Task: estimate the r2SCAN meta-GGA result for Zr2O (P42/mnm) (no spin).
Answer: volume 16.0 Å³ per atom

Task: estimate the rev-vdW-DF2 result for GeTe4Zr (Cmc21).
Answer: volume 29.6 Å³ per atom
When GeTe4Zr (Cmc21) is measured, the volume is 29.04 Å³/atom (150 K, diffraction).

Task: estimate the r2SCAN+rVV10 result for Bi8CrGa15P8 (C2).
Answer: volume 25.0 Å³ per atom

Q: What does r2SCAN meta-GGA give for CaIrB (Pnma)?
A: The volume is 18.7 Å³ per atom.

Task: estimate the r2SCAN meta-GGA result for TaAu (P4/mmm).
Answer: volume 17.3 Å³ per atom

Task: estimate the r2SCAN meta-GGA result for PtTiZn2 (Fm-3m) (spin polarisation off).
Answer: volume 14.3 Å³ per atom

Task: estimate the r2SCAN meta-GGA result for Pr4Rh7Sb6 (Im-3m).
Answer: volume 20.9 Å³ per atom

Q: What does r2SCAN+rVV10 give for CoIn8Ga7Sb16 (I-42m)?
A: The volume is 31.2 Å³ per atom.

Q: What does r2SCAN+rVV10 give for Sc3GeSe2 (Fddd)?
A: The volume is 20.5 Å³ per atom.

Q: What does HSEsol give for Zn16Si16CSb31 (C2)?
A: The volume is 26.1 Å³ per atom.

Task: estimate the r2SCAN meta-GGA result for O6Pb2Si (Ibam).
Answer: volume 16.7 Å³ per atom

Task: estimate the r2SCAN meta-GGA result for Cu3Au-type MnZn3.
Answer: volume 13.8 Å³ per atom
In the lab, it shows a volume of 14.38 Å³/atom (diffraction).

Task: estimate the HSE06 hybrid DFT result for Cu5Ge2S7 (C2).
Answer: volume 18.4 Å³ per atom

Q: What does r2SCAN+rVV10 give for InAsTe3 (R3m)?
A: The volume is 29.7 Å³ per atom.

Task: estimate the DFT (PBEsol) result for InScZr2 (P4/mmm).
Answer: volume 21.5 Å³ per atom

Q: What does r2SCAN+U give for AlBa2Cr2F11 (P32)?
A: The volume is 14.0 Å³ per atom.